{"compound": "PdSn4(1 0 0) slab", "space_group": "P4/nbm", "system": "12.9 Å thick film", "method": "rev-vdW-DF2", "remark": "doubtful: it includes the strain energy of another functional's geometry", "surface energy γ [J/m^2]": 0.79}
{"compound": "NbNi2Al", "space_group": "P6_3/mmc", "system": "zinc-on-aluminum substitution, 1 of 8 replaced", "method": "DFT-r2SCAN", "remark": "doubtful: the average over energy may be far from the value at the Fermi level itself, and can even change the other way", "density of states within about 0.4 eV of the Fermi energy [states/eV per atom]": 0.522}
{"compound": "Ca2Pt2In", "space_group": "C2/c", "system": "(100) surface, 14.5 Å film", "method": "DFT-HSE06", "density of states within about 0.2 eV of the Fermi energy [states/eV per atom]": 0.401}
{"compound": "Zr5BN4", "space_group": "I4/m", "method": "r²SCAN+D3(BJ)-ATM", "density of states within about 0.4 eV of the Fermi energy [states/eV per atom]": 0.267}
{"compound": "Y4RuPt3", "space_group": "P4/mmm", "method": "DFT-r2SCAN", "density of states within about 0.4 eV of the Fermi energy [states/eV per atom]": 0.423}
{"compound": "MoPt9In2", "space_group": "P4/mmm", "system": "copper-on-platinum substitution (site 3 of 4), 1 of 18 replaced", "method": "DFT-r2SCAN", "energy of substitution [eV]": 0.28}
{"compound": "CsTlTe(11-20) slab", "space_group": "P3m1", "system": "12.4 Å thick film", "method": "HISS+SOC", "calculated lowest direct bandgap [eV]": 1.592}
{"compound": "NbRh2Zn(1 0 0) slab", "space_group": "I4/mmm", "system": "8.1 Å thick film", "method": "DFT-HSE06", "remark": "doubtful: it includes the strain energy of another functional's geometry", "surface energy γ [J/m^2]": 2.47}
{"compound": "Ir3Zn(1 0 0) slab", "space_group": "I4/mmm", "system": "7.6 Å thick film", "method": "DFT-HSE06", "density of states within about 0.2 eV of the Fermi energy [states/eV per atom]": 0.611}
{"compound": "Hf2TlC", "space_group": "P6_3/mmc", "system": "tin-on-thallium substitution, 1 of 8 replaced", "method": "DFT-HSE06", "density of states within about 0.4 eV of the Fermi energy [states/eV per atom]": 0.195}
{"compound": "3R-CuGaO2", "method": "LDA+U", "calculated width of the largest electronic gap close to EF [eV]": 1.165, "calculated highest occupied to lowest unoccupied eigenvalue gap [eV]": 1.165, "experimental value": "band gap 2.55 eV (powder, optical absorption)"}
{"compound": "InGa2Sb3", "space_group": "C222_1", "method": "DFT-HSE06", "density of states within about 0.4 eV of the Fermi energy [states/eV per atom]": 0.377}